DFT results

## ordered BeSn$_{0.5}$Ge$_{0.5}$As$_2$ in I-4, Mg-for-Ge substitution
the study of a defect (r2SCAN, against HSE06's band edges) results
defect formation enthalpy at mid-gap E$_F$ under the growth conditions most favourable to the defect: 0.79 eV
defect formation energy at mid-gap on the lowest-energy site under the most favorable growth conditions: 0.79 eV

## Sc5Ti3N8 in R-3m
PBEsol results
modulus of rigidity (G): 187 GPa
Young's modulus: 447 GPa

## ZrBe$_8$Sn$_7$As$_{16}$(213) surface in I-4
r2SCAN results
remark: may be polar
surface energy per unit area: 0.9 J m⁻²

## Na$_6$ZnO$_4$ in P6$_3$mc
r2SCAN results
bulk elastic modulus: 61 GPa

## bixbyite diindium trioxide in Ia-3
HSE06 results
volume: 13 Å³ per atom
measured: volume 12.94 Å³/atom (diffraction)

## Ca3Sn2O7 in Cmc21
G0W0 with the Bethe-Salpeter equation (from r2SCAN) results
calculated optical bandgap at the G0W0/BSE level: 4.67 eV
lowest direct exciton energy (G0W0+BSE): 4.73 eV
calculated exciton binding energy E$_b$ accounted for in the optical band gap: 0.40 eV

## TiGeSi(131) surface in Cmcm
r2SCAN results
work function Φ: 4.5 eV

## wittichenite BiCu$_3$S$_3$
r2SCAN results
formation energy: -0.3 eV/atom
measured: formation enthalpy -209.9 kJ/mol (298 K, EMF)

## Sr8GaAl11O24Se2 in P-4, (110) surface
r2SCAN results
remark: may be polar
surface energy per unit area: 1.3 J m⁻²

## Na$_2$CdS$_2$ in P3m1
DD-RSH-CAM with spin-orbit coupling results
calculated energy band gap: 2.8 eV

## InVO2 in C2/m
r2SCAN+U results
volume: 13 Å³ per atom

## SrIr$_4$Bi$_{12}$ in Im-3
r2SCAN+rVV10 results
volume: 27 Å³ per atom